First-principles data

crystal  symmetry  expt.  theory  average volume per atom [Å³ per atom]
palladium monoselenide  R-3m  PdSe (P42/mbc): volume = 19.50 Å³/atom (153 K, diffraction)  r2SCAN  19.9
Mg10Ni3Pt27  I4/m  -  r2SCAN  14.9
SbO(SO4)F  P2_1/c  -  r²SCAN+rVV10  13.2
Cs6C32Te9  Imm2  -  r²SCAN+rVV10  21.1